Calculated properties

Pb4GeSe3Te2 (space group R3m) by PET-OMat-S (machine-learned potential) => mean atomic volume 30.7 A^3/atom
Ba4SbI2Cl3 (space group Cm) by PET-OMat-S (machine-learned potential) => mean atomic volume 45.7 A^3/atom
LuCuSi (space group P63mc), +3% biaxial strain in the (0001) plane, other dimensions held by DFT-r2SCAN (remark: without LO-TO splitting) => ω_max(Γ) 285 cm-1
Ta4Mo3 (space group P6/mmm) by PET-OMat-S (machine-learned potential) => G_Hill 71.77 GPa, E_Hill 193.2 GPa, elastic constant C11 328.8 GPa, elastic constant C12 142.6 GPa, elastic constant C13 163.2 GPa, elastic constant C33 288.5 GPa
orthorhombic Cr₂Mn (space group Cmcm), -0.8% equibiaxial strain in (010) by DFT-r2SCAN => DOS within ~0.2 eV of E_F 1.073 states/eV per atom, strain-induced change in total energy 2.183 meV/atom, mean in-plane stress (negative in compression) -4.102 GPa
monoclinic Zn₂F₃I (space group Cm) by r2SCAN+rVV10 => theoretical lowest direct band-gap energy E_dir 3.426 eV
orthorhombic Zn₂PN₃ (space group Cmc2₁), -1% equibiaxial strain in (010) by PBEsol+D3(BJ)+U => theoretical E_gap 3.18 eV; vs experiment: unstrained Zn2PN3 (Cmc21): band gap = 4.2 eV (powder, N K-edge X-ray emission and absorption spectroscopy)
monoclinic HfPtS₂Se₂ (space group C2/m) by DFT-HSE06 => theoretical E_gap 0.94 eV
hexagonal Ca₃SeC₃ (space group P6̄m2), uniaxially strained by -2.25% along [0001], zero transverse strain by SevenNet-l3i5 (machine-learned potential) => strain-induced change in total energy 3.447 meV/atom, uniaxial stress (+ tensile, − compressive) -2.575 GPa
LaRhF6 (space group R-3) by DFT-r2SCAN => elastic constant C33 49.08 GPa, elastic constant C44 24.40 GPa, Poisson's ratio (Voigt–Reuss–Hill average) 0.241, v_L (polycrystal) 2.589 km/s, aggregate shear-wave velocity V_S 1.512 km/s, elastic Debye temperature θ_D 200.2 K
rhombohedral Ga₂Al₂AsSb₃ (space group R3m), fixed Ga₂Al₂PSb₃ cell by DFT-r2SCAN => mean nearest-neighbour distance 2.566 Å, average nearest-neighbor distance at the 4-coordinate As site 2.527 Å
AuCu5 (space group P-62m) by DFT-HSE06 => DOS within ~0.2 eV of E_F 0.242 states/eV per atom
monoclinic SrTaO₂ (space group C2/m) by vdW-DF-C09 => DOS within ~0.4 eV of E_F 0.500 states/eV per atom
orthorhombic TiMoN₂ (space group Pnnm) by optB88-vdW => theoretical E_gap 0.00 eV
orthorhombic CrCo₂ (space group Immm) by DFT-PBEsol (remark: doubtful) => DOS within ~0.4 eV of E_F 1.382 states/eV per atom
LaCu2Ga3 (space group P6/mmm), -0.8% biaxial strain in the (10-10) plane by PET-OMat-S (machine-learned potential) => strain-induced change in total energy 1.327 meV/atom, mean in-plane stress (negative in compression) -1.473 GPa